First-principles data

## As2Se3, sheet, +2.4% biaxial strain in its plane
LDA results
calculated smallest direct gap: 1.597 eV

## K2TaNbO6 in C2
PBEsol results
formation energy: -2.60 eV/atom

## CuCl₂, free-standing 2D crystal, +0.5% biaxial strain in its plane
PBE results
mean distance to the nearest neighbour: 2.285 Å
height between the outermost atoms: 2.736 Å
shortest distance from Cu to its first shell of neighbours: 2.285 Å
longest distance from Cu to its first shell of neighbours: 2.285 Å

## BaCr₂V₂O₈ in #1
r2SCAN results
net magnetic moment: 0.61 μB/atom

## TaCo₂ in #227, on the lattice of TaV2
r2SCAN results
net magnetic moment: 1.30 μB/atom

## InGaS2 in P-6m2
SevenNet-l3i5+D3(BJ) (machine-learned potential) results
remark: without LO-TO splitting
highest zone-center phonon frequency: 307 cm-1

## NaTl-type LiZn in Fd-3m
LDA results
density of states within about 0.2 eV of the Fermi level: 0.291 states/eV per atom
mean Fermi velocity: 10.34 10⁵ m/s

## rock-salt TiN in Fm-3m, -0.8% uniaxial strain along [001]
PBEsol results
density of states within about 0.2 eV of the Fermi level: 0.400 states/eV per atom
mean Fermi velocity: 7.353 10⁵ m/s
energy relative to the unstrained cell: 1.239 meV/atom
uniaxial stress, positive in tension: -5.208 GPa

## Pt₂ZnCoO₄ in #10, -2% biaxial strain in the (100) plane
PBE results
density of states within about 0.2 eV of the Fermi level: 0.601 states/eV per atom
energy relative to the unstrained cell: 11.12 meV/atom
mean in-plane stress, positive in tension: -7.910 GPa

## Ni₃Cu in #47
PBEsol results
calculated band gap: 0.00 eV

## TaMoAs₂Cl₂ in #8, +2.4% uniaxial strain along [001]
PBE+D3(BJ) results
volume: 19.0 Å³/atom

## AlSb in #59, -1.6% biaxial strain in the (100) plane
PBE results
volume: 23.4 Å³/atom
experiment: unstrained AlSb (F-43m): volume = 28.86 Å³/atom (diffraction)

## ScPb₂TaO₆ in #38, +0.5% uniaxial strain along [001]
MACE-MPA-0 (machine-learned potential) results
remark: without LO-TO splitting
highest zone-center phonon frequency: 711 cm-1
experiment: unstrained ScPb2TaO6 (Fm-3m): highest zone-centre phonon = 830 cm⁻¹ (Raman scattering)

## ordered ZnS₀.₅Se₀.₅ in #115
revPBE results
hole mass (harmonic mean over directions): 0.316 m_e

## SrScIr₄ in #216
PBE results
remark: doubtful: it includes the strain energy of another functional's geometry
formation energy: -0.38 eV/atom

## NiBr₃ in #148
LDA results
largest spin moment on one atom: 0.620 μB